Calculated properties

| formula | symmetry | case | method | remark | result | measured |
|---|---|---|---|---|---|---|
| CdZn4SeTe4 | Cm | - | r2SCAN meta-GGA | - | calculated largest eigenvalue gap in the neighborhood of the Fermi level 0.821 eV; calculated E_LUMO − E_HOMO 0.821 eV | - |
| YScN2 | Pmmm | neutral vacancy on the Y sublattice (site 1 of 2), supercell size: 24 atoms | HSEsol | doubtful: the moment doesn't fit the electron count, so bands are partly filled on this k-mesh | calculated largest eigenvalue gap in the neighborhood of the Fermi level 0.594 eV; calculated E_LUMO − E_HOMO 0.000 eV; net spin magnetisation per cell 2.494 μ_B; largest atomic spin magnetic moment 0.308 μ_B | - |
| Hf3Ti2S4Se6 | - | free-standing 2D crystal | HSE06 hybrid DFT | - | calculated largest eigenvalue gap in the neighborhood of the Fermi level 0.895 eV; calculated E_LUMO − E_HOMO 0.895 eV | - |
| fergusonite LuNbO4 | C2/c | Sb substituting for Nb, 1 in 4 | HSE06 hybrid DFT | - | calculated largest eigenvalue gap in the neighborhood of the Fermi level 4.945 eV; calculated E_LUMO − E_HOMO 4.945 eV | - |
| Zr2Sn3S3Se7 | Cm | neutral F interstitial, 30-atom cell | HSE06+D3(BJ) | - | calculated largest eigenvalue gap in the neighborhood of the Fermi level 0.755 eV; calculated E_LUMO − E_HOMO 0.000 eV | - |
| HgZn3Se4 | P3m1 | Ag dopant on a Hg site, substituted fraction x = 1/4 | HSE06 hybrid DFT | doubtful | calculated largest eigenvalue gap in the neighborhood of the Fermi level 1.172 eV; net spin magnetisation per cell 0.000 μ_B; largest atomic spin magnetic moment 0.000 μ_B | - |
| Mg2Cd3ZnTe6 | P-4m2 | - | DD-RSH-CAM | - | calculated largest eigenvalue gap in the neighborhood of the Fermi level 2.464 eV; calculated E_LUMO − E_HOMO 2.464 eV | - |
| monoclinic gallium(III) sulfide | Cc | Na dopant on a Ga site (site 1 of 2), Na doping level: 6.25% | r2SCAN+D4 | - | calculated largest eigenvalue gap in the neighborhood of the Fermi level 1.210 eV; calculated E_LUMO − E_HOMO 1.210 eV | undoped Ga2S3 (monoclinic, Cc): band gap 3.05 eV (single crystal, 300 K, thermoreflectance) |
| HgZnSe2 | I-42d | Cu dopant on a Hg site, substituted fraction x = 1/10 | r2SCAN meta-GGA | - | calculated largest eigenvalue gap in the neighborhood of the Fermi level 0.431 eV; calculated E_LUMO − E_HOMO 0.000 eV | - |
| Ba2SrO3 | Fddd | S dopant on an O site (site 1 of 2), substituted fraction x = 1/12 | HSE06 hybrid DFT | - | calculated largest eigenvalue gap in the neighborhood of the Fermi level 3.736 eV; calculated E_LUMO − E_HOMO 3.736 eV | - |
| wurtz-stannite Ag2CdGeS4 | - | Sn dopant on a Ge site, substituted fraction x = 1/4 | DFT-LDA | - | calculated largest eigenvalue gap in the neighborhood of the Fermi level 0.548 eV; calculated E_LUMO − E_HOMO 0.548 eV | undoped Ag2CdGeS4 (orthorhombic, Pna2_1, Pna21): band gap 2.32 eV |
| LiAgAl2Se4 | I-42m | - | r2SCAN meta-GGA | - | calculated largest eigenvalue gap in the neighborhood of the Fermi level 2.081 eV; calculated E_LUMO − E_HOMO 2.081 eV | - |
| SnPtO4 | P2/m | - | HSE06 hybrid DFT | - | calculated largest eigenvalue gap in the neighborhood of the Fermi level 1.549 eV; calculated E_LUMO − E_HOMO 1.549 eV | - |
| scheelite zirconium germanate | - | Pt dopant on a Zr site, substituted fraction x = 1/4 | r2SCAN+rVV10 | - | calculated largest eigenvalue gap in the neighborhood of the Fermi level 2.256 eV; calculated E_LUMO − E_HOMO 2.256 eV | - |
| Ga3Al5PAs7 | Pm | neutral vacancy on the As sublattice (site 7 of 7), supercell size: 32 atoms | HSE06 hybrid DFT | - | calculated largest eigenvalue gap in the neighborhood of the Fermi level 0.783 eV; calculated E_LUMO − E_HOMO 0.000 eV | - |
| Ga5BAs6 | P1 | - | r2SCAN50 | - | calculated largest eigenvalue gap in the neighborhood of the Fermi level 3.225 eV; calculated E_LUMO − E_HOMO 3.225 eV | - |